OFR2 run on indium monoselenide (InSe) [I4/mmm, tetragonal], (001) plane strained biaxially by -0.5% finished: mean atomic volume = 24 Å³/atom
rev-vdW-DF2 run on Hf2VSe3Te3 [P3m1] finished: mean atomic volume = 26 Å³/atom
HSE06+D3 run on C10H14O4Pt [P-1, triclinic], pressure: 2 GPa finished: mean atomic volume = 8 Å³/atom [observed: C10H14O4Pt (P-1) at ambient pressure: volume = 9.54 Å³/atom (200 K, diffraction)]
hybrid DFT (HSE06) run on In4NPAs2 [P-4m2, tetragonal] finished: mean atomic volume = 24 Å³/atom
DFT (r2SCAN) run on Pd5VTe [P4/mmm, tetragonal] finished: mean atomic volume = 17 Å³/atom
rMS-RPBEl run on CsCl-type CoSi [Pm-3m] finished: mean atomic volume = 11 Å³/atom
CHGNet 0.3.0 (machine-learned potential) run on CoIr2Zr4 [R-3m, rhombohedral], pressure: 8 GPa finished: mean atomic volume = 19 Å³/atom
DFT (r2SCAN) run on NbTi3C2N2 [R-3m, rhombohedral], pressure: 9 GPa finished: mean atomic volume = 10 Å³/atom
PET-OMat-S (machine-learned potential) run on Ru2WTiSi4 [P2/m, monoclinic] finished: mean atomic volume = 14 Å³/atom
hybrid DFT (HSE06) run on monoclinic BaBiO3 [C2/m], at 6 GPa finished: mean atomic volume = 16 Å³/atom [observed: BaBiO3 (C2/m) at ambient pressure: volume = 16.35 Å³/atom (diffraction)]
BEEF-vdW run on TaY2N3O [Immm, orthorhombic] finished: mean atomic volume = 14 Å³/atom
hybrid DFT (HSE06) run on hcp metallic rhodium finished: mean atomic volume = 14 Å³/atom [observed: Rh (Fm-3m): volume = 13.75 Å³/atom (diffraction)]
r²SCAN+rVV10 run on PbW3 [Pm-3n, cubic], (111) plane strained biaxially by +1.5% finished: mean atomic volume = 17 Å³/atom
rVV10 run on TaSn3TeSe7 [Pm, monoclinic] finished: mean atomic volume = 28 Å³/atom
DFT (r2SCAN) run on RbVBr3 [P63/mmc], -0.75% uniaxial strain along [1-100] finished: mean atomic volume = 31 Å³/atom [observed: unstrained RbVBr3 (P63/mmc): volume = 29.85 Å³/atom (diffraction)]
hybrid DFT (HSE06) run on CoSc2O [R-3m] finished: mean atomic volume = 14 Å³/atom
rVV10 run on PtCo4Fe [P6/mmm, hexagonal] finished: mean atomic volume = 12 Å³/atom
DFT (r2SCAN) run on Al3CoHf2 [Cmmm, orthorhombic] finished: mean atomic volume = 16 Å³/atom
MACE-MPA-0 (machine-learned potential) run on Al8Cu [I4/mmm, tetragonal], (001) plane strained biaxially by +2% finished: mean atomic volume = 16 Å³/atom
BEEF-vdW run on AuSbSn [R-3m, rhombohedral] finished: mean atomic volume = 28 Å³/atom
WC run on B2 CoFe [Pm-3m, cubic] finished: mean atomic volume = 11 Å³/atom [observed: volume = 11.66 Å³/atom (diffraction)]
DFT (r2SCAN) run on InPt2 [P63/mmc, hexagonal] finished: mean atomic volume = 17 Å³/atom
r²SCAN+D3(BJ) run on C5H5ClIN [P21/m, monoclinic], -1.5% uniaxial deformation along [001] finished: mean atomic volume = 14 Å³/atom [observed: unstrained C5H5ClIN (P21/m): volume = 14.63 Å³/atom (295 K, diffraction)]
DFT (r2SCAN) run on Al2Ga4InAs7 [R3m, rhombohedral] finished: mean atomic volume = 24 Å³/atom
DFT-PBEsol run on D019 Co3Mo finished: mean atomic volume = 11 Å³/atom [observed: volume = 11.69 Å³/atom (diffraction)]
DFT-PBEsol run on W2Si3Ge [Amm2], +1.2% uniaxial strain along [100] finished: mean atomic volume = 14 Å³/atom
PET-MAD-S 1.6 (machine-learned potential) run on TaGeNi12Ga2 [I4/mmm] finished: mean atomic volume = 11 Å³/atom
DFT-PBEsol run on TlZr5 [P-62m, hexagonal] finished: mean atomic volume = 22 Å³/atom
DFT-PBEsol run on Ni2W [Cmcm, orthorhombic], (001) plane strained biaxially by +2% finished: mean atomic volume = 12 Å³/atom
PET-OMAD-S (machine-learned potential) run on SnTi4C2Se [P-6m2, hexagonal] finished: mean atomic volume = 14 Å³/atom
hybrid DFT (HSE06) run on Ni4TiHf2Ge4 [Immm, orthorhombic] finished: mean atomic volume = 14 Å³/atom
DFT (r2SCAN) run on InHf4C2Sb [P-6m2, hexagonal] finished: mean atomic volume = 17 Å³/atom